Compound & Symmetry & measured & Theory & Result \\
\hline
CuPd$_{6}$Pa & P4/mmm, No. 123 & - & r2SCAN & electrons per atom (filled shells, Pa 6d) 3.1; band centre from the Fermi level (filled shells, Pa 6d) -3.73 eV; electrons per atom (filled shells, Pa 5f) 1.6; band centre from the Fermi level (filled shells, Pa 5f) -2.64 eV; electrons per atom (filled shells, Pd 4d) 9.2; band centre from the Fermi level (filled shells, Pd 4d) -3.10 eV \\
Ba6Pt2Ag & R3 & - & r2SCAN & nearest neighbours (Ba–Pt) 3.14 Å; nearest neighbours (Ba–Ag) 3.36 Å \\
V$_{2}$O$_{5}$ & Pbam, No. 55 & V2O5 (Pmmn): refractive index 2.42 & r²SCAN shifted to the HSE06 gap & refractive index at 589 nm (along a) 2.26; refractive index at 589 nm (along b) 2.54; refractive index at 589 nm (along c) 2.61 \\
Ta2Nb3W2 & C2/m & - & r2SCAN & volume 17.3 Å³/atom \\
Ag2ZnAlF7 & Imma & - & r²SCAN shifted to the HSE06 gap & onset of direct absorption at 1 per μm 4.94 eV; calculated onset above band gap 1.07 eV; onset of direct absorption at 10 per μm 7.12 eV; direct absorption at 589 nm 0.00 per μm; efficiency of an ideal solar cell 0.5 μm thick by direct absorption 0.0 % \\
Sb$_{2}$O$_{3}$ & C2/m, No. 12 & Sb2O3 (orthorhombic beta (valentinite), Pccn): bulk modulus 40 GPa (powder, 300 K, synchrotron XRD in diamond anvil cell) & r²SCAN+rVV10 & bulk modulus 29 GPa \\
Ga$_{8}$NiCo$_{2}$ & Cmmm, No. 65 & - & r2SCAN & absorption of a small sphere in water (400 to 700 nm) 14 μm²/μm³; absorption of a small sphere in water (700 to 1350 nm) 6.0 μm²/μm³ \\
Pu$_{2}$UYN$_{4}$ & P2/m, No. 10 & - & r2SCAN & site moments (Y) 0.04 μB; site moments (U) -0.45 μB \\
Al$_{2}$Ca$_{8}$Si & Immm, No. 71 & - & r2SCAN & magnetisation 0.050 T; spin polarisation at Fermi level 24 % \\
La2MgGaSe5 & Cmc21 & - & r²SCAN+rVV10 & electrons per atom (filled shells, Se 4p) 4.7; band centre from the Fermi level (filled shells, Se 4p) -4.35 eV \\
ZnAuRhZr & I-4m2, No. 119 & - & r2SCAN & electrons per atom (filled shells, Zr 4d) 3.2; band centre from the Fermi level (filled shells, Zr 4d) -3.25 eV; electrons per atom (filled shells, Rh 4d) 8.5; band centre from the Fermi level (filled shells, Rh 4d) -2.97 eV; electrons per atom (filled shells, Au 5d) 9.5; band centre from the Fermi level (filled shells, Au 5d) -6.06 eV \\
IrAgO$_{4}$ & P-1, No. 2 & - & HSE06 & calculated least direct gap 0.80 eV \\